First-principles data

formula; space group; functional; a [Å]; b [Å]; unit cell dimension c [Å]; measured
thorium sesquisulfide; No. 62; BLYP; 11.035; 3.988; 11.300; a = 10.99, b = 3.96, c = 10.85 Å (diffraction, on the paper's own axes)